Computed values

PET-OMAD-S (machine-learned potential) predicts that Nb1 P1 (space group No. 225) has a bulk modulus of 179 GPa. Experimentally, Nb1 P1 (I41md) has a bulk modulus of 207 GPa (synchrotron XRD in a diamond anvil cell).
PET-OMat-S (machine-learned potential) predicts that C1 Si1 Sn1 (space group No. 8) has a bulk modulus of 102 GPa.
GGA-PBEsol gives B1 TaC a bulk modulus of 345 GPa. Experiment gives it a bulk modulus of 330 GPa.
SevenNet-0+D3(BJ) (machine-learned potential) gives Mg1 O1 (space group No. 216) a bulk modulus of 124 GPa. Experiment gives Mg1 O1 (Fm-3m) a bulk modulus of 162 GPa (300 K).